- C6H6AsBrO3 in P21/c: r2SCAN+rVV10 volume 11.2 A^3/atom; vs measured: volume 11.80 Å³/atom (200 K, diffraction)
- AgPtSrBa in Amm2: r²SCAN volume 30.4 A^3/atom